Calculated properties

[r2SCAN meta-GGA] TiCo6Ge3Si3 [P-6m2]: density of electronic states g(E) within roughly 0.4 eV on either side of the Fermi level = 0.589 states/eV per atom
[GGA-PBEsol] hexagonal niobium tungsten telluride (NbW3Te8) [P-6m2] (remark: doubtful): density of electronic states g(E) within roughly 0.4 eV on either side of the Fermi level = 0.279 states/eV per atom
[GGA-PBE] hollandite RbRu4O8, +3.6% isotropic strain within the (001) plane: density of electronic states g(E) within roughly 0.4 eV on either side of the Fermi level = 0.740 states/eV per atom
[GGA-PBE] monoclinic Mn2PF [Pm]: density of electronic states g(E) within roughly 0.4 eV on either side of the Fermi level = 0.354 states/eV per atom, largest on-site spin moment = 3.700 μ_B
[GGA-PBEsol] monoclinic tantalum molybdenum rhenium sulfide (Ta2MoReS8) [Cm], -1.2% isotropic strain within the (100) plane (remark: doubtful): density of electronic states g(E) within roughly 0.4 eV on either side of the Fermi level = 0.246 states/eV per atom
[TPSS] trigonal cesium tungsten chloride (CsW3Cl9) [P-3] (remark: doubtful: the average over energy may be far from the value at the Fermi level itself, and can even change the other way): density of electronic states g(E) within roughly 0.4 eV on either side of the Fermi level = 0.400 states/eV per atom
[GGA-PBEsol] Be12Mn [I4/mmm], on the lattice of Be12Ti: density of electronic states g(E) within roughly 0.4 eV on either side of the Fermi level = 0.201 states/eV per atom, degree of spin polarisation around E_F = -21.93 %, largest on-site spin moment = 2.064 μ_B
[DFT-LDA] monoclinic tin lead silicide (SnPbSi) [Pm]: density of electronic states g(E) within roughly 0.4 eV on either side of the Fermi level = 0.202 states/eV per atom
[GGA-PBE] hexagonal Ti-Li compound TiLi2 [P63/mmc] (remark: doubtful): density of electronic states g(E) within roughly 0.4 eV on either side of the Fermi level = 0.882 states/eV per atom, largest on-site spin moment = 1.437 μ_B
[GGA-PBEsol] monoclinic manganese nickel oxide (MnNiO2) [P2/m]: density of electronic states g(E) within roughly 0.4 eV on either side of the Fermi level = 0.769 states/eV per atom, largest on-site spin moment = 4.098 μ_B
[vdW-DF-C09] monoclinic AlBAs2 [C2/m]: density of electronic states g(E) within roughly 0.4 eV on either side of the Fermi level = 0.099 states/eV per atom
[GGA-PBE] rhombohedral Y-Fe compound YFe3 [R-3m]: density of electronic states g(E) within roughly 0.4 eV on either side of the Fermi level = 1.012 states/eV per atom, degree of spin polarisation around E_F = -18.13 %, largest on-site spin moment = 2.221 μ_B [experimental value: ordered moment 1.77 μB (polycrystal, for Fe, 2 K, mean over Fe sites)]